- MoSSe (space group P-3m1), 2D sheet, layer count 3: LDA calculated band gap E<sub>g</sub> 0.62 eV; vs measured: MoSSe (P3m1): band gap 1.96 eV (film, 1 layer, 13 K, scanning tunnelling spectroscopy)
- (11-20)-oriented MgBe<sub>2</sub>As<sub>2</sub> surface (space group P-3m1), thickness t = 15.1 Å: LAK E<sub>vac</sub> − E<sub>CBM</sub> 3.51 eV